GGA-PBEsol predicts that trigonal Fr2KI3 (space group P-3m1) (P3m1 configuration, 33% heteroatomic pairs) has a cell volume per atom of 53.2 Å3/atom.
WC gives tetragonal CrBO4 (space group I-4) an enthalpy of formation of -2.00 eV per atom.
MGGAC gives hexagonal InB2 (space group P6/mmm) a reflectance (589 nm) of 94.84 %, an optical extinction coefficient at a wavelength of 589 nm of 5.483, a refractive index at 193 nm of 2.301 and an optical extinction coefficient at a wavelength of 193 nm of 0.944.
PBEsol+D3(BJ) predicts that BaAu4Bi4 (space group I4/m) (on the lattice of CaAu4Bi4) has a mean density of states in a window of roughly ±0.2 eV centred on EF of 0.357 states/eV per atom.
r2SCAN meta-GGA predicts that A15 Cr3Pt (under biaxial strain of +0.75% in the (111) plane) has a calculated electronic band gap of 0.00 eV.
r2SCAN meta-GGA predicts that KNaTlPO4 (space group I-4) has a cell volume per atom of 15.9 Å3/atom.
MS-PBEl predicts that trigonal In3Se2S (space group P3m1) (remark: doubtful: it includes the strain energy of another functional's geometry) has an enthalpy of formation of -0.49 eV per atom.
HSE06@PBE gives CdAl2Se4 (space group I-4) (on the lattice of CdAl2S4) a calculated electronic band gap of 3.28 eV. Experimentally, CdAl2Se4 (I-4) has an optical gap of 2.95 eV (assuming a direct transition, at room temperature, by optical transmittance and reflectance, on a single crystal).
r2SCAN meta-GGA predicts that tetragonal FeInO4 (space group I4_1md) has a calculated lowest direct bandgap of 0.525 eV.
mBEEF predicts that MnAg2 (space group C2/m) has a mean density of states in a window of roughly ±0.2 eV centred on EF of 0.404 states/eV per atom and a largest on-site spin moment of 4.205 μ_B.
r²SCAN+D3(BJ) predicts that C40 TiSi2 (space group P6222) (+2% biaxial strain in the (10-10) plane, other dimensions held) has a mean density of states in a window of roughly ±0.2 eV centred on EF of 0.377 states/eV per atom, an E_strained − E_unstrained of 14.17 meV atom⁻¹ and an average in-plane stress (σxx + σyy)/2 (tensile > 0) of 7.977 GPa.
SevenNet-0+D3(BJ) (machine-learned potential) predicts that orthorhombic HfPtO4 (space group Cmmm) (relaxed from Cmmm) has a min. optical phonon freq. at Γ (imag. as negative) of 91.85 cm-1.
r²SCAN-L gives orthorhombic CV2 (space group Pbcn) a mean density of states in a window of roughly ±0.4 eV centred on EF of 0.642 states/eV per atom.
DFT-LDA predicts that monoclinic Cs2CdAsH (space group P2_1/m) (remark: doubtful: it includes the strain energy of another functional's geometry) has an enthalpy of formation of -0.36 eV per atom.
DFT-LDA predicts that Ga2Se3 (space group Pnma) (remark: doubtful: it includes the strain energy of another functional's geometry) has an enthalpy of formation of -0.48 eV per atom. Experimentally, Ga2Se3 (phase not stated) has a formation enthalpy of -406 kJ/mol, or -0.8416 eV/atom.
HSE06 hybrid DFT predicts that La2CoLiC (space group P4/mmm) has an enthalpy of formation of -0.01 eV per atom.
r2SCAN meta-GGA predicts that orthorhombic Cs2PdS2 (space group Immm) (fixed Cs2PdSe2 cell) has an electron band mass of 1.30 m0.
PET-OMAD-S+D3(BJ) (machine-learned potential) predicts that tetragonal ordered BaSe0.8Te0.2 (space group I4/m) has a bulk modulus B0 of 41 GPa.
r2SCAN meta-GGA predicts that YSe2 (space group P42/mnm) has a mass per unit volume of 4.391 g/cm3, a mean nearest-neighbour (NN) spacing of 2.807 angstrom, a lattice parameter a of 6.669 angstrom, a c-axis length of 4.199 angstrom and an average distance from the Se site to its 3 nearest neighbors of 2.827 angstrom.
DFT-LDA gives hexagonal manganese triiodide (space group P6_3/mcm) (up-up-down-down magnetic structure) a net magnetic moment μ of 0.00 μB per atom.
GGA-PBEsol predicts that tetragonal NaGaGeSe4 (space group I-4) has a directional harmonic mean hole mass ⟨1/mh*⟩⁻¹ of 1.191 m0, a shear modulus (VRH average) of 9.99 GPa, a Hill-averaged Young's modulus of 25.87 GPa, an elastic stiffness coefficient c11 of 40.45 GPa and an elastic stiffness coefficient c12 of 11.29 GPa.
HSE06 hybrid DFT predicts that orthorhombic TaAg6Al5 (space group Cmmm) (fixed TaRu6Al5 cell) has a mean density of states in a window of roughly ±0.4 eV centred on EF of 0.292 states/eV per atom.
GGA-PBEsol gives trigonal Hg3ZnS2Se2 (space group P3m1) (uniaxial strain ε = -0.5% along [1-100]) a cell volume per atom of 25.4 Å3/atom.
LDA (VWN) predicts that Co7Cu (space group Fm-3m) has a calculated electronic band gap of 0.00 eV.